Sb4S3Te3 (Cm), sheet, 1 layer | HSE06@PBE | calculated band gap 0.97 eV
Mn2GaAl (Pmmm), (110) surface, 13.0 Å film | DFT-PBE (remark: doubtful) | density of states at the Fermi level 0.656 states/eV per atom | spin polarisation near the Fermi level -49.11 %
Hf6S10TeSe, sheet | DFT (r2SCAN) (remark: doubtful: it includes the strain energy of another functional's geometry) | formation energy -1.73 eV/atom
FeAl, (110) film, about 8 Å thick, with Co for the outermost Al | DFT-PBEsol | mean distance to the nearest neighbour 2.395 Å | height between the outermost atoms 6.138 Å | distance from a replaced site to the nearest atom of the rest of the film 2.323 Å
Ni1 Si1 V1 (F-43m), (110) surface, 5.7 Å slab | AM05 | net magnetic moment 0.08 μB/atom
Br1 Cl2 Na3 (P-6m2), (11-20) surface, 4.0 Å slab | PBE+D3(BJ) | calculated smallest direct gap 4.868 eV
N1 Ta1, (11-20) film, roughly 7 angstroms thick | DFT (LDA) | work function 4.67 eV
C1 Hf3 N2 (C2/m), (100) surface, 14.6 Å slab | DFT (r2SCAN) | work function 3.28 eV
Ba2SnTiO6 (Amm2) | DFT-PBEsol | lattice constant a 8.054 Å | lattice constant b 5.774 Å | lattice constant c 5.795 Å | density 6.621 g/cm³ | mean distance to the nearest neighbour 2.125 Å | mean distance from Sn to its 6 nearest neighbours 2.057 Å
Al3 As1 In2 P4 (Imm2), (100) surface, 4.0 Å slab | HSE06@PBE | calculated smallest direct gap 2.745 eV
Ag1 Al1 Cu1 (Imm2), (100) surface, 4.5 Å slab | r²SCAN+rVV10 (remark: doubtful) | density of states within about 0.2 eV of the Fermi level 0.379 states/eV per atom
Ir2 Nb1 Re1 Ti4 (R-3m), neutral Re antisite on the Ir site, 32-atom supercell, referenced to the pure elements | PET-MAD-S 1.6 (machine-learned potential) | formation energy 1.23 eV
stishovite (SiO2) (P42/mnm), (001) surface, 4.0 Å film | DFT-PBEsol | electron affinity 5.00 eV; vs experiment: SiO2 (phase not stated): electron affinity = 0.9 eV
S1 Sb2 Se1 Te1 (R3m), neutral Se antisite on the S site, 35-atom supercell, referenced to the pure elements | PBE+D3(BJ) | formation energy 0.20 eV
γ-InSe, sheet, 3 ML | r²SCAN+D3(BJ) | ionization energy 5.75 eV
Bi3 S2 Sb1 Te4 (Cm), (010) surface, 6.3 Å slab | BLYP | electron affinity 3.94 eV
Li1 Na1 Nb2 O6 (R3), neutral Na antisite on the Li site, 40-site supercell | HSEsol | calculated widest gap near the Fermi level 4.623 eV | calculated gap between filled and empty levels 4.623 eV
Co1 Ni2 Si6 (Immm), (100) surface, 5.7 Å slab | DFT-PBEsol | work function 4.94 eV
Hf1 O8 Ti2 Zr1 (Pm) | DFT-PBEsol | mean electronic relative permittivity 3.752 | long-wavelength refractive index (mean over directions) 1.937
Ge1 Mg1 O4 Zn1 (Imma), substitutional N impurity at the O site (next to 1 Ge, 1 Mg and 2 Zn), 1 out of 16 | DFT-PBEsol | net spin moment of the cell 1 μB | largest spin moment on one atom 0.391 μB
α-Ti (P6_3/mmc), substitutional Hf, 2.78% Hf doping | DFT-PBE | density of states within about 0.4 eV of the Fermi level 1.185 states/eV per atom
Lu2TaNbO8 (P2), neutral Nb-on-Lu antisite (site 2 of 2), 24-atom cell | DFT-PBEsol | mean outward shift of the defect site's first shell of neighbours -0.066 Å | largest shift of a host atom 0.118 Å
FeB-type TiSi (Pnma), (001) surface, 5.0 Å film | DFT-PBE | work function 4.30 eV
NaCl-type CaTe, (110) surface, 11.1 Å slab | PBE+D3(BJ) | calculated band gap 1.21 eV; vs experiment: bulk CaTe (Fm-3m): optical gap = 4.1 eV